Within PBEsol, ZnIn2GeN4 [I-42m, no. 121] is found to have an elastic constant C33 of 208.5 GPa, an elastic constant C44 of 99.48 GPa, a Poisson's ratio (Hill average) of 0.305, a longitudinal speed of sound in a polycrystal of 6.095 km/s, a transverse speed of sound in a polycrystal of 3.227 km/s and an elastic Debye temperature of 453.6 K.

Ni2AgAl3 [P3m1, no. 156] was studied in r2SCAN, where its elastic constant C33 equals 268.5 GPa, its elastic constant C44 equals 47.29 GPa, its Poisson's ratio (Hill average) equals 0.332, its longitudinal speed of sound in a polycrystal equals 5.628 km/s, its transverse speed of sound in a polycrystal equals 2.820 km/s and its elastic Debye temperature equals 392.8 K.

Within rVV10, CO2 [P42/mnm, no. 136] is found to have an elastic constant C33 of 15.19 GPa, an elastic constant C44 of 8.33 GPa and a Poisson's ratio (Hill average) of 0.301. As measured, CO2 (Pa-3) has a Poisson's ratio of 0.26 (80 K).

Within r2SCAN, Hf3C2 [P-3m1, no. 164] is found to have an elastic constant C33 of 293.4 GPa, an elastic constant C44 of 17.28 GPa and a Poisson's ratio (Hill average) of 0.364.

Hf4C2TeSe [P-6m2, no. 187] was studied in PBEsol, where its elastic constant C33 equals 312.9 GPa, its elastic constant C44 equals 135.3 GPa, its Poisson's ratio (Hill average) equals 0.215, its longitudinal speed of sound in a polycrystal equals 5.130 km/s, its transverse speed of sound in a polycrystal equals 3.090 km/s and its elastic Debye temperature equals 401.6 K.

Within PBEsol, HfCuGa [P-62m] is found to have an elastic constant C33 of 210.2 GPa, an elastic constant C44 of 105.0 GPa, a Poisson's ratio (Hill average) of 0.263, a longitudinal speed of sound in a polycrystal of 4.794 km/s, a transverse speed of sound in a polycrystal of 2.718 km/s and an elastic Debye temperature of 360.6 K.

Within BEEF-vdW, CsCuSe [P63/mmc] (on the lattice of TlCuSe) is found to have an elastic constant C33 of 82.09 GPa, an elastic constant C44 of 32.63 GPa, a Poisson's ratio (Hill average) of 0.286, a longitudinal speed of sound in a polycrystal of 4.087 km/s, a transverse speed of sound in a polycrystal of 2.238 km/s and an elastic Debye temperature of 252.2 K.

Within PBEsol, Nb6Pt7 [R-3m] is found to have an elastic constant C33 of 452.1 GPa, an elastic constant C44 of 43.61 GPa, a Poisson's ratio (Hill average) of 0.341, a longitudinal speed of sound in a polycrystal of 4.997 km/s, a transverse speed of sound in a polycrystal of 2.456 km/s and an elastic Debye temperature of 323.4 K.

Within PBEsol, YIr2Zn3 [P6/mmm] is found to have an elastic constant C33 of 288.3 GPa, an elastic constant C44 of 64.93 GPa, a Poisson's ratio (Hill average) of 0.336, a longitudinal speed of sound in a polycrystal of 4.480 km/s, a transverse speed of sound in a polycrystal of 2.227 km/s and an elastic Debye temperature of 293.1 K.

Within PBEsol, IrPtNi2Al4 [I4mm] is found to have an elastic constant C33 of 220.1 GPa, an elastic constant C44 of 115.9 GPa, a Poisson's ratio (Hill average) of 0.357, a longitudinal speed of sound in a polycrystal of 5.306 km/s, a transverse speed of sound in a polycrystal of 2.505 km/s and an elastic Debye temperature of 357.5 K.

RbLiHfF6 [P312, no. 149] was studied in PBEsol, where its elastic constant C33 equals 35.81 GPa, its elastic constant C44 equals 12.93 GPa, its Poisson's ratio (Hill average) equals 0.304, its longitudinal speed of sound in a polycrystal equals 3.172 km/s, its transverse speed of sound in a polycrystal equals 1.683 km/s and its elastic Debye temperature equals 218.1 K.

NbAu4 [I4/m, no. 87] was studied in r2SCAN, where its elastic constant C33 equals 204.4 GPa, its elastic constant C44 equals 29.31 GPa, its Poisson's ratio (Hill average) equals 0.434, its longitudinal speed of sound in a polycrystal equals 3.502 km/s, its transverse speed of sound in a polycrystal equals 1.199 km/s and its elastic Debye temperature equals 156.7 K.

Within r2SCAN, RbMg4PAs2 [P4/mmm, no. 123] (fixed CsMg4PAs2 cell) is found to have an elastic constant C33 of 38.99 GPa, an elastic constant C44 of 4.27 GPa and a Poisson's ratio (Hill average) of 0.263.

Within HSE06, YAgPb [P63/mmc, no. 194] is found to have an elastic constant C33 of 85.29 GPa, an elastic constant C44 of 37.93 GPa, a Poisson's ratio (Hill average) of 0.260, a longitudinal speed of sound in a polycrystal of 3.622 km/s, a transverse speed of sound in a polycrystal of 2.062 km/s and an elastic Debye temperature of 234.0 K.

BaSnV2O8 [P-3m1, no. 164] (fixed BaTiV2O8 cell) was studied in r2SCAN, where its elastic constant C33 equals 136.1 GPa, its elastic constant C44 equals 27.90 GPa, its Poisson's ratio (Hill average) equals 0.360, its longitudinal speed of sound in a polycrystal equals 5.648 km/s, its transverse speed of sound in a polycrystal equals 2.640 km/s and its elastic Debye temperature equals 354.1 K.

Rb3K2LiAs2 [R-3m] (on the lattice of Rb3K2LiSb2) was studied in r2SCAN, where its elastic constant C33 equals 15.24 GPa, its elastic constant C44 equals 3.26 GPa, its Poisson's ratio (Hill average) equals 0.234, its longitudinal speed of sound in a polycrystal equals 2.332 km/s, its transverse speed of sound in a polycrystal equals 1.374 km/s and its elastic Debye temperature equals 132.8 K.

NbAuGa [P-6m2, no. 187] was studied in r2SCAN, where its elastic constant C33 equals 242.3 GPa, its elastic constant C44 equals 81.75 GPa, its highest zone-centre vibration of the computed cell equals 229.6 cm⁻¹, its Poisson's ratio (Hill average) equals 0.329, its longitudinal speed of sound in a polycrystal equals 4.694 km/s and its transverse speed of sound in a polycrystal equals 2.369 km/s.

Within PBEsol, RbCdCl2Br [P4/mmm, no. 123] (fixed CsCdCl2Br cell) is found to have an elastic constant C33 of 56.49 GPa, an elastic constant C44 of 9.49 GPa, a Poisson's ratio (Hill average) of 0.310, a longitudinal speed of sound in a polycrystal of 3.518 km/s, a transverse speed of sound in a polycrystal of 1.846 km/s and an elastic Debye temperature of 198.2 K.

Within HSE06, RaSnF6 [R-3, no. 148] is found to have an elastic constant C33 of 82.96 GPa, an elastic constant C44 of 14.32 GPa, a Poisson's ratio (Hill average) of 0.160, a longitudinal speed of sound in a polycrystal of 2.923 km/s, a transverse speed of sound in a polycrystal of 1.860 km/s and an elastic Debye temperature of 241.2 K.

Ru2NiAl4 [R-3m] was studied in PBEsol, where its elastic constant C33 equals 212.3 GPa, its elastic constant C44 equals 50.80 GPa, its Poisson's ratio (Hill average) equals 0.336, its longitudinal speed of sound in a polycrystal equals 6.277 km/s, its transverse speed of sound in a polycrystal equals 3.119 km/s and its elastic Debye temperature equals 431.4 K.

BBr3 [P63/m] (at 8 GPa) was studied in LDA, where its elastic constant C33 equals 89.34 GPa, its elastic constant C44 equals 17.71 GPa and its Poisson's ratio (Hill average) equals 0.291.

Within r2SCAN, PdAu6Sn [I4/mmm, no. 139] (fixed PdAu6Ga cell) is found to have an elastic constant C33 of 212.0 GPa, an elastic constant C44 of 53.19 GPa, a Poisson's ratio (Hill average) of 0.406, a longitudinal speed of sound in a polycrystal of 3.672 km/s, a transverse speed of sound in a polycrystal of 1.460 km/s and an elastic Debye temperature of 191.9 K.

Y5P [R-3m, no. 166] was studied in r2SCAN, where its elastic constant C33 equals 79.53 GPa, its elastic constant C44 equals 15.82 GPa, its Poisson's ratio (Hill average) equals 0.292, its longitudinal speed of sound in a polycrystal equals 4.101 km/s, its transverse speed of sound in a polycrystal equals 2.224 km/s and its elastic Debye temperature equals 234.7 K.

Within PBEsol, CoCu3Sn4 [P-3m1, no. 164] is found to have an elastic constant C33 of 161.5 GPa, an elastic constant C44 of 68.98 GPa, a Poisson's ratio (Hill average) of 0.322, a longitudinal speed of sound in a polycrystal of 4.343 km/s, a transverse speed of sound in a polycrystal of 2.226 km/s and an elastic Debye temperature of 284.6 K.